DFT results

Calculations on 3R-NbSe2 in R3m with r2SCAN+D3(BJ) yield a lattice constant a of 3.458 Å, a lattice constant c of 19.14 Å, a density of 6.302 g/cm³ and a mean distance to the nearest neighbour of 2.597 Å. Experiment gives it a = 3.45, c = 18.88 Å (3R, phase reported at Nb excess x about 0.11). Experiment gives NbSe2 (2H, P63/mmc) a density of 6.3 g/cm³. With rVV10, we obtain for NOF in P212121 (at 1.5 GPa) a lattice constant a of 4.179 Å, a lattice constant b of 3.541 Å, a lattice constant c of 9.691 Å, a density of 2.269 g/cm³ and a change in volume of -11.55 %. Experiment gives NOF (solid) at ambient pressure a density of 1.719 g/cm³ (solid, below melting point). Calculations on C₅GeSi₄ in Cm with DFT-PBEsol yield a lattice constant a of 10.28 Å, a lattice constant b of 2.989 Å, a lattice constant c of 8.036 Å, a density of 3.686 g/cm³, a mean distance to the nearest neighbour of 1.773 Å and a β of the conventional cell of 116.7 °. Calculations on CuMgNiZn in F4̄3m (at 5 GPa) with DFT (r2SCAN) yield a lattice constant a of 5.842 Å, a density of 7.060 g/cm³, a mean distance to the nearest neighbour of 2.530 Å, a shortest distance from Zn to its first shell of neighbours of 2.530 Å, a longest distance from Zn to its first shell of neighbours of 2.530 Å and a change in volume of -3.888 %. With DFT (r2SCAN), we obtain for In3SbTe2 in Immm (at 1 GPa) a lattice constant a of 4.344 Å, a lattice constant b of 6.107 Å, a lattice constant c of 13.03 Å, a density of 6.928 g/cm³, a mean distance to the nearest neighbour of 3.028 Å and a shortest distance from In to its first shell of neighbours of 2.999 Å. Calculations on Cu₂HgSe₂SnTe₂ in Fmm2 with DFT (r2SCAN) yield a lattice constant a of 8.580 Å, a lattice constant b of 8.600 Å, a lattice constant c of 11.90 Å, a density of 6.500 g/cm³ and a mean distance to the nearest neighbour of 2.533 Å. With DFT (r2SCAN), we obtain for MAX-phase niobium gallium carbide (+0.75% biaxial strain in the (0001) plane) a lattice constant a of 3.161 Å, a lattice constant c of 13.46 Å, a density of 7.631 g/cm³, a mean distance to the nearest neighbour of 2.348 Å, a shortest distance from C to its first shell of neighbours of 2.191 Å and a longest distance from C to its first shell of neighbours of 2.191 Å. Experiment gives unstrained Nb2GaC (P63/mmc) a = 3.13, c = 13.56 Å (powder) and a density of 7.73 g/cm³. Calculations on In₂S₂Se₂Zn in C2 with hybrid DFT (HSE06) yield a lattice constant a of 7.921 Å, a lattice constant b of 11.43 Å, a lattice constant c of 5.661 Å, a density of 4.688 g/cm³, a mean distance to the nearest neighbour of 2.436 Å and a β of the conventional cell of 134.4 °.